1. CoPtAl2 [P4/mmm, No. 123]: PBE average DOS within approximately ±0.2 eV of the Fermi level 0.320 states/eV per atom, mean Fermi velocity ⟨v_F⟩ 6.371 10⁵ m/s, spin polarization ratio near the Fermi energy 21.99 %, Voigt–Reuss–Hill shear modulus 66.03 GPa, modulus of elasticity (Hill average) 176.4 GPa, elastic constant C11 213.6 GPa
2. ordered Hf0.5Ti0.5N [P-6m2, No. 187], +1.5% shear, axes [11-20] and [1-100]: PBEsol (remark: doubtful) mean Fermi velocity ⟨v_F⟩ 4.351 10⁵ m/s
3. Sn3GeSe8 [P2/m]: r2SCAN+rVV10 m_h* (harmonic average over directions) 0.633 m0
4. ordered Ba0.5Sr0.5ZrO3 [Amm2, No. 38]: PBEsol cell parameter a 8.307 Å, length of lattice vector b 5.877 Å, cell length c 5.895 Å, mass per unit volume 5.809 g/cm³, average nearest-neighbor distance 2.205 Å, min. Zr–1NN distance 2.055 Å
5. Si3GeSn2 [Imm2, No. 44], +1.6% [001] uniaxial strain, lateral dimensions fixed: PBEsol average DOS within approximately ±0.2 eV of the Fermi level 0.106 states/eV per atom, strain energy E_s 1.973 meV per atom, longitudinal stress in uniaxial tension (+) or compression (−) 1.599 GPa
6. InGa2Sb3 [Imm2, No. 44], under an applied pressure of 1 GPa: PBEsol calculated VBM–CBM gap 0.00 eV
7. fluorite-type strontium difluoride, under an applied pressure of 8 GPa: PBE lowest zone-center optical phonon frequency (negative if imaginary) 249.3 cm⁻¹, average ε_∞ 2.288; vs experiment: SrF2 (fluorite, Fm-3m) at ambient pressure: electronic permittivity 2.07
8. CaMg2Bi2 [P-3m1, No. 164]: PBEsol average electron effective mass 0.04 m0
9. PtPdSi2 [P4/mmm, No. 123]: PBE calculated VBM–CBM gap 0.00 eV
10. NbSi5C3Ge3 [P3m1, No. 156]: PET-OMAD-S (machine-learned potential) (remark: without LO-TO splitting) maximum zone-center phonon frequency (no LO-TO splitting) 751 cm⁻¹
11. In3Al2BAs6 [Cm, No. 8]: SevenNet-0 (machine-learned potential) bulk modulus B 57 GPa
12. germanium carbide [P3m1, No. 156], under biaxial strain of -1.5% in the (0001) plane: MACE-MPA-0 (machine-learned potential) lowest zone-center optical phonon frequency (negative if imaginary) 89.44 cm⁻¹
13. trigonal K1.5Na0.5CrO4, under an applied pressure of 3 GPa: r2SCAN V/N 14.6 Å^3/atom; vs experiment: K1.5Na0.5CrO4 (P-3m1) at ambient pressure: volume 15.96 Å³/atom (diffraction)
14. Zn2HfSnO6 [R3, No. 146]: r2SCAN (remark: doubtful) m_h* (harmonic average over directions) 3.572 m0
15. aluminium tribromide, 2D sheet: HSEsol electron affinity χ 2.59 eV
16. ordered W0.625Mo0.375 [R32, No. 155]: r2SCAN (remark: doubtful) average DOS within approximately ±0.2 eV of the Fermi level 0.402 states/eV per atom
17. BaCrSb2 [I4/mmm, No. 139], uniaxial [001] strain of +1.5%: PBE mean lateral strain ε_lat -0.464 %
18. delta-molybdenum mononitride [P63mc, No. 186], under biaxial strain of -2% in the (0001) plane: LDA (remark: doubtful) strain energy E_s 16.57 meV per atom
19. CrNbF6 [I4/mmm, No. 139], under biaxial strain of +3% in the (001) plane: PBE largest local magnetic moment (spin contribution) 3.673 μB, strain energy E_s 19.11 meV per atom, mean biaxial stress (tension positive) 5.745 GPa
20. Si2CGe [P3m1, No. 156]: PBEsol average DOS within approximately ±0.2 eV of the Fermi level 0.177 states/eV per atom
21. anatase HfO2 [I41/amd]: PBE V/N 14.2 Å^3/atom; vs experiment: HfO2 (P21/c): volume 11.53 Å³/atom (diffraction)
22. barium silicide [Pnma, No. 62]: PBEsol E_f -0.38 eV/atom; vs experiment: formation enthalpy -36.6 kcal/mol, or -0.529 eV/atom (298 K)
23. manganese distannide [I4/mcm, No. 140]: PBE net spin moment 0.69 μ_B/atom
24. ZrSn5N8 [F-43m]: PET-OMAD-S (machine-learned potential) bulk modulus B 179 GPa